With revPBE, we obtain for CrNbVN3 (P-62c) (remark: doubtful: it includes the strain energy of another functional's geometry) an energy relative to the P-6 order of -4.494 meV/atom.
With DFT (r2SCAN), we obtain for NiCu2 (I4/mmm) a mean Fermi velocity of 5.481 10⁵ m/s.
With DFT (PBE), we obtain for NiHI (P63/mmc) (under uniaxial strain of -0.75% in the [0001] direction) (remark: doubtful) a density of states within about 0.2 eV of the Fermi level of 0.471 states/eV per atom.
With DFT (r2SCAN), we obtain for Mg3GeO4 (Cmmm) a calculated band gap of 1.97 eV.
Measurements on WSSe (alloy, P63/mmc) find an optical gap of 1.77 eV (1 layer, micro-photoluminescence peak). With DFT (LDA), we obtain for WSSe (R3m) a calculated smallest direct gap of 1.866 eV.
With EAM (force field), we obtain for Co3Ni3Cu2 (Pmm2) (biaxially strained by -1% in the (100) plane) a volume of 11.1 Å³/atom.
With PET-OMat-S (machine-learned potential), we obtain for In4Al2N3P3 (Cm) (+4.5% shear deformation between [010] and [100]) an energy relative to the unstrained cell of 4.629 meV/atom and a shear stress of 1.712 GPa.
With PW91, we obtain for IrNiSi2 (Pmc21) a calculated band gap of 0.00 eV.
Experiment gives unstrained ZrO2 (P42/nmc) a volume of 11.13 Å³/atom (diffraction). With DFT (PBEsol), we obtain for ZrO2 (P42/nmc) (under uniaxial strain of +2.4% in the [110] direction) a volume of 11.3 Å³/atom.
In the lab, unstrained Te (P3121) shows a band gap of 0.33 eV (298 K). Calculations on trigonal Te (biaxially strained by +1.5% in the (10-10) plane) with r2SCAN+rVV10 yield a calculated smallest direct gap of 0.214 eV.
Calculations on Re3Mn3In2C2 (P-4m2) with DFT (PBEsol) (remark: not the ground state) yield a volume of 13.0 Å³/atom.
With DFT (PBEsol), we obtain for Ir2Pt2AlAs (P4mm) a density of 15.78 g/cm³, a mean distance to the nearest neighbour of 2.422 Å, a lattice constant a of 3.891 Å, a lattice constant c of 6.094 Å and a mean distance from the Pt site to its first shell of neighbours of 2.391 Å.
With DFT (r2SCAN), we obtain for HfWN2 (P-6m2) ((10-10)-plane biaxial strain: +2%, cell clamped out of plane) a density of states within about 0.2 eV of the Fermi level of 0.084 states/eV per atom, an energy relative to the unstrained cell of 19.85 meV/atom and a mean in-plane stress, positive in tension of 13.86 GPa.
With PET-OMat-S (machine-learned potential), we obtain for ordered Ga0.5Al0.5N (P3m1) ((0001)-plane biaxial strain: -3.6%, cell clamped out of plane) an energy relative to the unstrained cell of 45.99 meV/atom and a mean in-plane stress, positive in tension of -19.75 GPa.
Calculations on Li2Si2O5 (Ccc2) (biaxially strained by +2% in the (001) plane) with DFT (PBEsol) yield a longest distance from Si to its first shell of neighbours of 1.668 Å and a strain normal to the (001) plane of -1.162 %.
Calculations on Li2TaNbSe6 (P4/m) with SevenNet-l3i5 (machine-learned potential) yield a bulk modulus of 68 GPa.
Calculations on In2GaAsSb2 (Imm2) (under uniaxial strain of +2.25% in the [010] direction) with PET-OMAD-S+D3(BJ) (machine-learned potential) yield an energy relative to the unstrained cell of 2.805 meV/atom and a uniaxial stress, positive in tension of 1.335 GPa.
Calculations on ordered Si0.5Ge0.5 (P63/mmc) (under uniaxial strain of +1.2% in the [11-20] direction) with GFN1-xTB (tight binding) yield an energy relative to the unstrained cell of 1.076 meV/atom and a uniaxial stress, positive in tension of 1.238 GPa.
With PET-OMAD-S+D3(BJ) (machine-learned potential), we obtain for Sr2TiHfO6 (Amm2) (biaxially strained by -2% in the (001) plane) a volume of 12.4 Å³/atom.
With optB86b-vdW, we obtain for Pb2TiSnO6 (Amm2) an electron effective mass of 0.36 m_e.
Calculations on Ni2GaAl3 (Pmmm) (at 3 GPa) with WC yield a density of states within about 0.2 eV of the Fermi level of 0.492 states/eV per atom.
With HSE06@PBE, we obtain for Zr7P4O8 (P-1) (under uniaxial strain of +1% in the [010] direction) a calculated smallest direct gap of 1.666 eV.
Calculations on Ca2Ti2MnO8 (C2/m) (biaxially strained by +2% in the (001) plane) with PET-OMat-S (machine-learned potential) yield a lowest optical phonon at the zone centre (negative if imaginary) of 38.23 cm⁻¹.
When unstrained YH3 (P-3c1) is measured, the volume is 9.57 Å³/atom (diffraction). With AM05, we obtain for cubic YH3 (biaxially strained by +1.2% in the (001) plane) a volume of 8.3 Å³/atom.
Calculations on ordered NiSi0.25Ge0.75 (Pm) (under uniaxial strain of +1% in the [010] direction) with DFT (PBE) (remark: doubtful) yield an energy relative to the unstrained cell of 0.207 meV/atom.
With PBE+U, we obtain for Na2Ni2O3 (P21/c) a formation energy of -1.28 eV/atom.
With DFT (LDA), we obtain for L10 NiZn a density of states within about 0.2 eV of the Fermi level of 0.294 states/eV per atom and a mean Fermi velocity of 7.550 10⁵ m/s.
Calculations on Li2SbNbO6 (R-3) with DFT (PBE) yield a volume of 10.8 Å³/atom.
As measured, unstrained LaPd5 (P6/mmm) has a volume of 17.97 Å³/atom (diffraction). With SCAN, we obtain for LaPd5 (P6/mmm) (biaxially strained by +3% in the (0001) plane) a volume of 18.8 Å³/atom.
With WC, we obtain for InGa3Al2As6 (P3m1) a formation energy of -0.34 eV/atom.
With DFT (PBE), we obtain for ordered Sn0.5Si0.5Se2 (P2) a volume of 30.1 Å³/atom.
With revPBE+D3(BJ), we obtain for wurtzite-derived orthorhombic ZnSnN2 (Pna21) an electron effective mass of 0.05 m_e.